First-principles data

formula & symmetry & system & theory & result & expt. \\
\hline
OsV$_3$Hf$_2$ & R-3m, No. 166 & - & DFT (r2SCAN) & volume 16 Å³/atom & - \\
BaZrO3 & R-3 & - & r2SCAN+rVV10 & volume 16 Å³/atom & BaZrO3 (Pm-3m): volume = 14.73 Å³/atom (diffraction) \\
Pd$_5$La & P6/mmm, No. 191 & - & DFT (r2SCAN) & density 10.07 g/cm³; energy above competing phases -36 meV/atom; cohesive energy 4.67 eV/atom; states at Fermi level 0.99 per eV per atom & - \\
CdPd$_2$Ba$_2$ & Immm, No. 71 & - & DFT (r2SCAN) & volume 28 Å³/atom & - \\
tetragonal silver iodide & - & - & r2SCAN+rVV10 & magnetic moment 0.0 μB/atom & - \\
Pd$_3$Sr$_2$Ba & Cmcm, No. 63 & (010) slab & r2SCAN+rVV10 & work function 2.2 eV & - \\
CuCaN & P4$_2$/mmc, No. 131 & (001) slab & DFT (r2SCAN) & surface energy 1.3 J/m2 & - \\
Fe$_2$CoAsTe$_5$ & P-1, No. 2 & - & r2SCAN+rVV10 & density 8.06 g/cm³; energy above competing phases 42 meV/atom; cohesive energy 3.49 eV/atom; states at Fermi level 0.23 per eV per atom & - \\
LaCoO$_3$ (lanthanum cobaltite) & R-3c, No. 167 & non-spin-polarized & r2SCAN+U & volume 11 Å³/atom & LaCoO3 (Pm-3m): volume = 11.15 Å³/atom (diffraction) \\
Cr$_2$AlTlO$_8$ & C2/m, No. 12 & - & DFT (r2SCAN) & static dielectric constant 10 & - \\
NaSiBO$_4$ & P6$_3$, No. 173 & - & DFT (r2SCAN) & formation energy -2.7 eV/atom & - \\
MgPtAu & Pnma & - & DFT (r2SCAN) & density 14.20 g/cm³; energy above competing phases 53 meV/atom; cohesive energy 4.20 eV/atom; states at Fermi level 0.32 per eV per atom & - \\